Calculated properties

| Crystal | Space group | System | Method | Remark | Atomic volume [Å³ per atom] | measured |
|---|---|---|---|---|---|---|
| rhombohedral NbV₂C₂ | #166 | - | SG4 | - | 11 | - |
| tetragonal Sn₃Si₇ | #119 | (001)-plane biaxial strain: -1.5% | SevenNet-0 (machine-learned potential) | doubtful: it relaxed to a cell whose proportions differ from the given one's by over 8% | 24 | - |
| half-Heusler TiPtGe | - | (001)-plane biaxial strain: -0.8% | PET-OMat-S (machine-learned potential) | - | 18 | - |
| monoclinic Y₂Si₂Se₇ | #12 | - | SevenNet-l3i5 (machine-learned potential) | - | 29 | - |
| monoclinic PtSSe | #12 | (100)-plane biaxial strain: +1.2% | HSE06+D3(BJ) | - | 20 | - |
| CuAl2-type Ta₂Ni | - | (001)-plane biaxial strain: +3% | r2SCAN+SOC | - | 16 | unstrained Ta2Ni (I4/mcm): volume 15.69 Å³/atom (diffraction) |
| güggenite (MgCu₂O₃) | - | - | HSE06 hybrid DFT | - | 10 | volume 9.94 Å³/atom (diffraction) |
| SiGe7 | R3 | - | DFT (PBEsol) | - | 20 | - |
| A15 V₃Ge | - | - | r2SCAN meta-GGA | - | 13 | volume 13.55 Å³/atom (diffraction) |
| W2TiMoTe8 | P-6m2 | +0.75% uniaxial strain along [11-20] | r2SCAN+rVV10 | - | 26 | - |
| orthorhombic Nb₃CO₂ | #38 | - | optPBE-vdW | - | 12 | - |
| hexagonal YCuSn | #186 | - | PET-OMAD-S (machine-learned potential) | - | 21 | - |